{"compound": "HfNi2Si2", "space_group": "I4/mmm", "method": "PBEsol+DMFT", "maximum long-time d-shell magnetic moment in the paramagnetic phase [μB]": 0.048, "maximum instantaneous local moment of a d shell [μB]": 0.963, "quasiparticle mass enhancement factor m*/m_b": 1.137}
{"compound": "delafossite LaCuO2", "space_group": "R-3m", "system": "-1.2% (0001) biaxial strain", "method": "r2SCAN+D3(BJ)-ATM+SOC", "average volume per atom [A^3/atom]": 17.7, "observed": "unstrained LaCuO2 (R-3m): volume 18.10 Å³/atom (diffraction)"}
{"compound": "Hf2Ti2SSe7", "space_group": "P3m1", "system": "+1% (0001) biaxial strain", "method": "r2SCAN+D3(BJ)", "lowest optical phonon frequency at Γ (imaginary shown as negative) [1/cm]": 16.49}
{"compound": "Fr2RbBiH5F", "space_group": "I4mm", "method": "PET-MAD-S 1.6 (machine-learned potential)", "average volume per atom [A^3/atom]": 24.2}
{"compound": "InGa4PBi4", "space_group": "R3m", "method": "optPBE-vdW", "D(E) averaged from about 0.2 eV below to about 0.2 eV above E_F [states/eV per atom]": 0.166}
{"compound": "VFe", "space_group": "Pm-3m", "method": "PBEsol", "ρ [g/cc]": 7.756, "average nearest-neighbour interatomic distance [Å]": 2.458, "lattice parameter along the a axis [Å]": 2.838, "⟨d_NN⟩ (Fe site, 8-fold coordination) [Å]": 2.458, "observed": "a = 2.91 Å (295 K, experimental value quoted from the Pearson database)"}
{"compound": "zirconium nitride", "space_group": "P-62m", "method": "PBEsol", "average volume per atom [A^3/atom]": 12.9, "observed": "ZrN (Fm-3m): volume 11.99 Å³/atom (diffraction)"}
{"compound": "scheelite-type calcium molybdate", "space_group": "I41/a", "method": "r²SCAN", "lattice parameter along the a axis [Å]": 5.226, "c [Å]": 11.38, "ρ [g/cc]": 4.274, "average nearest-neighbour interatomic distance [Å]": 1.888, "minimum first-shell distance around O [Å]": 1.776, "longest O–neighbour distance in the first coordination sphere [Å]": 1.776, "observed": "a = 5.227, c = 11.449 Å (scheelite, tetragonal, powder XRD), density 4.23 g/cm³ (powellite, specific gravity of mineral)"}
{"compound": "BaSrSnGe", "space_group": "Amm2", "method": "r²SCAN", "ρ(300 K) [micro-ohm cm]": 53.8}
{"compound": "Y6WO12", "space_group": "R-3", "system": "+1.5% (11-20) biaxial strain", "method": "PBEsol", "remark": "without LO-TO splitting", "maximum zone-center phonon frequency (no LO-TO splitting) [1/cm]": 768}
{"compound": "ZnIn3PSe4", "space_group": "P1", "method": "LDA", "direction-averaged hole mass m_h (harmonic mean) [m_e]": 0.235}
{"compound": "PbAs2S4", "space_group": "R-3m", "method": "rev-vdW-DF2", "lowest optical phonon frequency at Γ (imaginary shown as negative) [1/cm]": 41.40}
{"compound": "Cd2HgSe3", "space_group": "Cc", "system": "-1.5% (001) biaxial strain", "method": "r²SCAN", "longest Hg–neighbour distance in the first coordination sphere [Å]": 2.667, "lattice strain perpendicular to the (001) planes [%]": 1.367}
{"compound": "Ba2Fe2Rh2As3P", "space_group": "C2", "method": "PBEsol", "bulk modulus B [GPa]": 89}
{"compound": "CsRbCaF4", "space_group": "I4mm", "method": "PBEsol", "E_f [eV/atom]": -3.24}
{"compound": "hafnium titanate", "space_group": "P-421m", "method": "LAK", "remark": "doubtful: it includes the strain energy of another functional's geometry", "E_f [eV/atom]": -3.65, "observed": "HfTiO4 (orthorhombic alpha-PbO2 type, disordered, Pbcn): formation enthalpy -2034 kJ/mol (powder, 298 K, oxide-melt solution calorimetry with tabulated oxide enthalpies)"}
{"compound": "CdZr3N4", "space_group": "I4/mmm", "method": "r2SCAN+D3(BJ)+SOC", "calculated electronic band gap [eV]": 0.00}
{"compound": "CaPbTeBr2", "space_group": "P2/m", "method": "optB88-vdW", "E_f [eV/atom]": -1.54}
{"compound": "RbScGeCl6", "space_group": "P312", "method": "MACE-MPA-0 (machine-learned potential)", "elastic stiffness coefficient c44 [GPa]": 4.96, "Poisson's ratio ν_H in the Hill approximation": 0.338, "v_L (polycrystal) [km s⁻¹]": 2.913, "transverse sound velocity v_t of the polycrystalline aggregate [km s⁻¹]": 1.440, "θ_D^el [K]": 150.1}
{"compound": "LiLu2RuO6", "space_group": "P21/c", "system": "ε_[010] = -2.4%, uniaxial", "method": "HSE06", "remark": "without LO-TO splitting", "maximum zone-center phonon frequency (no LO-TO splitting) [1/cm]": 722}
{"compound": "CdAu2Al", "space_group": "P4/mmm", "method": "HSE06", "D(E) averaged from about 0.2 eV below to about 0.2 eV above E_F [states/eV per atom]": 0.231, "average Fermi velocity [10⁵ m/s]": 12.98, "Voigt–Reuss–Hill shear modulus [GPa]": 18.18, "E_VRH [GPa]": 51.67, "elastic stiffness coefficient c11 [GPa]": 114.9, "elastic stiffness coefficient c12 [GPa]": 96.62}
{"compound": "InBrCl2", "space_group": "P1", "method": "HSE06+D3", "ρ [g/cc]": 3.749, "average nearest-neighbour interatomic distance [Å]": 2.566, "lattice parameter along the a axis [Å]": 6.539, "b [Å]": 6.664, "c [Å]": 6.548, "mean nearest-neighbour (NN) distance of chlorine for a coordination number of 2 [Å]": 2.542}
{"compound": "TiNbAu", "space_group": "P4/nmm", "system": "ε_[100] = +2.4%, uniaxial", "method": "r²SCAN", "lowest optical phonon frequency at Γ (imaginary shown as negative) [1/cm]": 81.17}
{"compound": "SrCa4CdSe6", "space_group": "C2/m", "system": "-2.4% biaxial strain in the (010) plane", "method": "r²SCAN", "average volume per atom [A^3/atom]": 25.6}